DFT results

Pt₁₂MgTm₃ (No. 123) was studied in DFT (r2SCAN), where its bulk modulus equals 201 GPa.
Within DFT (r2SCAN), the (010) surface plane of WNbO₄ (No. 60) is found to have an E_surf of 1.7 J/m².
Within r2SCAN+rVV10, Ti₄SrBa₃O₁₂ (No. 107) is found to have a net spin moment of 0.0 Bohr magnetons per atom.
Within G₀W₀@r2SCAN (with r2SCAN's spin-orbit coupling added), Mg2Cd3TeSe4 (I-4m2) is found to have a minimum vertical band gap from one-shot GW with spin-orbit coupling of 2.34 eV and a calculated energy difference between the lowest direct and fundamental quasiparticle gaps (G₀W₀ including spin–orbit coupling) of 0.00 eV.
Within DFT (r2SCAN), VO₅As (No. 85) is found to have a V/N of 12 Å3/atom. In the lab, VO5As (P21/c) shows a volume of 11.92 Å³/atom (298 K, diffraction).
Within hybrid DFT (HSE06), V₃Cr₈O₁₈ (No. 1) is found to have a calculated band gap Eg of 3.0 eV.
The (112̄3) surface plane of ZrCsTe₂ (No. 166) was studied in r2SCAN+rVV10, where its E_surf equals 0.4 J/m².
Li6Ba8Mg2NF23 (I4/mmm) was studied in DFT (r2SCAN), where its V/N equals 13 Å3/atom.
Ca2La2Mn2O9 (P321) was studied in hybrid DFT (HSE06), where its calculated band gap Eg equals 4.2 eV.
Within DFT (r2SCAN), ReCoNi2 (Cmcm) is found to have a net spin moment of 0.0 Bohr magnetons per atom.
Within r2SCAN+U, the (100) surface of MnO (I-4m2) (on: cation) (remark: with the H2O split) is found to have an Ead of H₂O on a metal(loid) cation of -1.26 eV and a CO adsorption energy minus H₂O adsorption energy on a metal/metalloid cation of 0.70 eV.
IrBa₄ (No. 141) was studied in r2SCAN+rVV10, where its largest local moment equals 0.04 μ_B, its magnetisation μ0M equals 0.00 T and its magnitude of the spin polarization at the Fermi level equals 0.00 %.
Within DFT-PBEsol, the (111) surface of Ta2ReZn (Fm-3m) is found to have an E_surf of 2.3 J/m².
α-VAgO₃ (No. 15) was studied in hybrid DFT (HSE06), where its calculated smallest direct band-gap energy Eg,dir equals 3.36 eV and its calculated band gap including spin-orbit coupling equals 3.09 eV.
Sn₃AlTi₅ (No. 62) was studied in DFT (r2SCAN), where its V/N equals 19 Å3/atom.
Within r2SCAN+rVV10, the (100) surface of Ir2As (Fm-3m) is found to have an E_surf of 1.7 J/m².
Al₂Li₄SbTe₂I₃ (No. 115) was studied in DFT (r2SCAN), where its ion-clamped dielectric constant (r²SCAN) equals 4.70.
MnAgF₆ (No. 2) was studied in hybrid DFT (HSE06), where its calculated band gap Eg equals 2.4 eV.
Within DFT (r2SCAN), Al₈Cu₉Rh (No. 164) is found to have a formation energy with respect to competing phases of 28 meV atom⁻¹ and a density of states at the Fermi energy of 0.21 per eV per atom.
AlLaSr₂O₅ (No. 46) was studied in DFT (r2SCAN), where its ρ equals 5.39 g cm⁻³, its formation energy with respect to competing phases equals 21 meV atom⁻¹ and its E_coh equals 6.14 eV per atom.
Cs2GaTaSe4S (P21) was studied in DFT (r2SCAN), where its ion-clamped dielectric constant (r²SCAN) equals 5.41.
Within DFT (r2SCAN), ScBiO₄ (No. 65) is found to have a ρ of 6.83 g cm⁻³, a formation energy with respect to competing phases of 22 meV atom⁻¹ and an E_coh of 5.08 eV per atom.
Al₈Re₅ (No. 87) was studied in DFT (r2SCAN), where its ΔHf equals -0.2 eV per atom.
Within r2SCAN+rVV10, Hf6Al3Ge7Te2 (I-4m2) is found to have a net spin moment of 0.0 Bohr magnetons per atom.
HgAgK₃Sb₂ (No. 7) was studied in DFT (r2SCAN), where its modulus of rigidity equals 6 GPa and its E equals 15 GPa.
Within the study of doping limits (r2SCAN+rVV10, against HSE06's band edges), MgCs₂Se₂ (No. 72) is found to have a Fermi-level limit for hole doping, measured upward from the top of the valence band of -0.05 eV, an n-type doping limit below the conduction band minimum of -0.06 eV and a larger of the n-type and p-type doping limits of -0.05 eV.
Within DFT (r2SCAN), the (120) surface of Cu3MoAsSe3 (Pma2) is found to have an ionisation energy of 4.3 eV.
Within r2SCAN+rVV10, InPdTe₄ (No. 10) is found to have a net spin moment of 0.0 Bohr magnetons per atom.
Cs₆SiTeF₈ (No. 225) was studied in r2SCAN+rVV10, where its ρ equals 4.65 g cm⁻³, its formation energy with respect to competing phases equals 10 meV atom⁻¹ and its E_coh equals 4.13 eV per atom.
Within DFT (r2SCAN), the (31̄2̄1) surface plane of AlPd₃NiSi₃ (No. 146) (spin polarization neglected) is found to have an E_surf of 0.9 J/m².
Within DFT (r2SCAN), ZnPt₈ (No. 139) is found to have a bulk modulus of 257 GPa.
The (0001) surface plane of TaNaB₃ (No. 166) was studied in r2SCAN+rVV10, where its E_surf equals 0.6 J/m².